Simulation summary

- RhNiPd4 (Amm2): PET-OMat-S (machine-learned potential) formation enthalpy 0.08 eV per atom
- W3Se2Te4 (P-6m2), at the lattice parameters of V3Se2Te4: HISS calculated Eg (direct) 0.396 eV
- Cd3MgZn2Se5Te (Cm), +1.5% shear strain between [100] and [010]: PBEsol hole effective mass mh* harmonically averaged over directions 0.216 m0, strain energy 0.255 meV per atom, shear stress σs 0.203 GPa
- germanium monophosphide (R-3m): r2SCAN+D3(BJ) volume per atom 21.6 Å³/atom [observed: GeP (C2/m): volume 20.75 Å³/atom (90 K, diffraction)]
- MgGeZn4O6 (P3): PBEsol electron band mass 0.55 m0
- C6H4BrNO (P2_1/c), P = 4 GPa: rVV10 volume per atom 9.9 Å³/atom [observed: C6H4BrNO (P21/c) at ambient pressure: volume 12.52 Å³/atom (290 K, diffraction)]
- LiLa2NbO6 (P2_1/c), -1.2% isotropic strain within the (001) plane: HSE06 calculated band gap 5.22 eV
- MgFe3O4 (Pm-3m), magnetic moments in a 120° arrangement: PBEsol D(E) averaged from about 0.2 eV below to about 0.2 eV above EF 0.927 states/eV per atom, maximum local spin moment 3.494 μB